Calculated properties

1. NbS7SeW3 in P3m1, No. 156, +1.5% biaxial strain in the (0001) plane: rev-vdW-DF2 volume 19.0 Å³/atom
2. Ca4Bi4O8IBr3 in Cm, -1.5% biaxial strain in the (010) plane: r²SCAN volume 20.0 Å³/atom
3. TiMnPd6 intermetallic in P4/mmm, No. 123, at 10 GPa: r²SCAN volume 14.1 Å³/atom
4. vanadium lead carbide (V3PbC) in Cmcm, No. 63, at 4 GPa: r²SCAN volume 13.9 Å³/atom
5. PdGaSn in R3m: GGA-PBEsol volume 18.6 Å³/atom
6. AgCl6FrGaK in F-43m, No. 216: SCAN volume 26.4 Å³/atom
7. CeGd2In3 intermetallic in P4/mmm, No. 123: GGA-PBEsol volume 25.7 Å³/atom
8. Pt2AgIn4 intermetallic in R-3m, No. 166: DFT-LDA volume 21.1 Å³/atom
9. Ti7Mn2 in C2/m, -1.6% biaxial strain in the (001) plane: OFR2 volume 14.9 Å³/atom
10. BaRu2Ge2 in Fddd, at 1.5 GPa: r²SCAN volume 21.3 Å³/atom
11. MgMnPd2 intermetallic in R-3m, No. 166: GGA-PBEsol volume 14.9 Å³/atom
12. Sr4AgCu3 intermetallic in Pmm2, No. 25, -0.5% uniaxial strain along [100]: CHGNet 0.3.0 (machine-learned potential) volume 29.5 Å³/atom
13. Al2Cu4In2S6SeTe in P1, No. 1, at 1.5 GPa: MACE-MPA-0 (machine-learned potential) volume 21.3 Å³/atom
14. Ta4Mo3 intermetallic in I4/mmm, No. 139, +1% uniaxial strain along [100]: revTPSS volume 16.7 Å³/atom
15. Ta3PdPt2 intermetallic in P4/mmm, No. 123: HSE volume 16.0 Å³/atom
16. As3Ca7O2 in I4/mmm, No. 139: HISS volume 21.8 Å³/atom
17. TiAu4 intermetallic in I4/m, No. 87: EAM (force field) volume 17.4 Å³/atom
18. Ni4PdAgIn6 intermetallic in P2/m, No. 10: r²SCAN volume 18.6 Å³/atom
19. tungsten diselenide (WSe2) in P-6m2, No. 187, at 8 GPa: HSE06+D3 volume 19.5 Å³/atom [observed: WSe2 (P63/mmc) at ambient pressure: volume 20.26 Å³/atom (diffraction)]
20. alpha-mercuric sulfide: r2SCAN+D3(BJ) volume 24.2 Å³/atom [observed: volume 23.55 Å³/atom (diffraction)]
21. yttrium copper germanide (Y2CuGe6) in Amm2, No. 38: GGA-PBEsol volume 18.9 Å³/atom
22. molybdenum nickel arsenide (MoNi9As2) in P4/mmm, No. 123, +3.6% biaxial strain in the (110) plane: GGA-PBEsol volume 11.8 Å³/atom
23. Ruddlesden–Popper K2O7SrTa2, -2% uniaxial strain along [110]: r²SCAN volume 14.2 Å³/atom [observed: unstrained K2O7SrTa2 (I4/mmm): volume 14.42 Å³/atom (diffraction)]
24. Ti3MoRu3Co intermetallic in P4mm, No. 99, +2% biaxial strain in the (100) plane: GGA-PBEsol volume 14.2 Å³/atom
25. C6H6N4O2 in P-1, No. 2, at 2 GPa: r2SCAN+D3(BJ) volume 8.3 Å³/atom [observed: C6H6N4O2 (P-1) at ambient pressure: volume 9.31 Å³/atom (153 K, diffraction)]
26. C34H42N6NiS4 in P-1, No. 2, at 1 GPa: r2SCAN+D3(BJ) volume 9.2 Å³/atom [observed: C34H42N6NiS4 (P-1) at ambient pressure: volume 10.96 Å³/atom (296 K, diffraction)]
27. cesium indium selenide (CsInSe3) in Cc, No. 9: r²SCAN volume 36.7 Å³/atom
28. zincblende beryllium sulphide in F-43m, No. 216, +1.5% biaxial strain in the (111) plane: HSE volume 14.6 Å³/atom
29. phosphorus (P) in R-3m, No. 166, +2.4% uniaxial strain along [0001]: r2SCAN+D3(BJ) volume 26.1 Å³/atom [observed: unstrained P (Cmce): volume 19.03 Å³/atom (293 K, diffraction)]
30. lutetium gallium oxide (Lu3GaO) in Pm-3m, No. 221: r²SCAN volume 18.9 Å³/atom
31. HfMoZr4N6 in Pm: r2SCAN+rVV10 volume 11.6 Å³/atom
32. niobium molybdenum carbide (Nb3MoC4) in I4/mmm, No. 139: DFT-LDA volume 10.8 Å³/atom